Calculated properties

hexagonal AlCNbZr(11-20) slab (No. 187), 7.9 Å thick by DFT-HSE06 → density of states within about 0.2 eV of the Fermi level 0.414 states/eV per atom
monoclinic MoNbW4 (No. 12), zirconium at the tungsten position (next to 2 Mo, 1 Nb and 5 W), 1 out of 24 by SOGGA (remark: doubtful: it includes the strain energy of another functional's geometry) → substitution energy 0.4 eV
trigonal C6NbTi5 (No. 164), neutral missing carbon atom (site 2 of 3), supercell of 48 atoms by DFT-PBEsol → density of states within about 0.4 eV of the Fermi level 0.246 states/eV per atom
rhombohedral AuCNb2 (No. 160) by DFT-PBEsol (remark: without LO-TO splitting) → highest zone-center phonon frequency 668 cm⁻¹
Ti4CrAlC2 (P-6m2), (11-20) surface, 7.5 Å film by DFT-PBEsol → mean distance to the nearest neighbour 2.130 Å, distance between the film's outermost nuclei 5.966 Å, shortest distance between two atoms 1.984 Å
monoclinic Cd2OS(010) slab (No. 8), 5.8 Å thick by DFT (LDA) → electron affinity 4.8 eV
pyrite-type IrO2, selenium at the iridium position, with 6.25% selenium by DFT-PBEsol → density of states within about 0.4 eV of the Fermi level 0.567 states/eV per atom
4H-CSi, iron at the silicon position (site 2 of 2), 1 out of 16 by DFT-r2SCAN → lattice constant a 3.079 Å, lattice constant c 10.08 Å, mean distance from the doped site to its 4 nearest neighbours 1.901 Å, change in volume per atom 0.187 %
orthorhombic MgNi5P2(010) slab (No. 71), 12.7 Å thick by DFT-r2SCAN → mean distance to the nearest neighbour 2.228 Å, distance between the film's outermost nuclei 11.65 Å, shortest distance between two atoms 2.103 Å
cubic AlMnRuTi (No. 216), cobalt at the manganese position, 1 out of 8 by DFT-PBEsol (remark: doubtful) → net spin moment of the cell 13.53 μB
tetragonal FeLaSi3(100) slab (No. 107), 6.2 Å thick by r2SCAN+rVV10 (remark: doubtful: the cells may be in different spin or electronic states, so their differences needn't come from the stated change) → surface energy 1.6 J/m²
orthorhombic GeMoSiTi (No. 25), aluminum at the germanium position, 1 out of 8 by DFT-r2SCAN → substitution energy 0.1 eV
CdHg3STe3 (R3m), In substituting for Cd, 1 in 4 by optPBE-vdW → computed gap between filled and empty levels 0.000 eV
chalcopyrite CuInS2 (No. 122), strontium at the indium position, 1 out of 8 by r2SCAN+D4+SOC (remark: doubtful: it includes the strain energy of another functional's geometry) → substitution energy -1.5 eV
tetragonal Ag3La4Sn (No. 139) by DFT-r2SCAN → formation energy -0.4 eV per atom
tetragonal MnPRb (No. 129) by DFT-PBEsol → lattice constant c 11.21 Å [experiment: c = 7.955 Å (powder, 12.5 K, neutron diffraction)]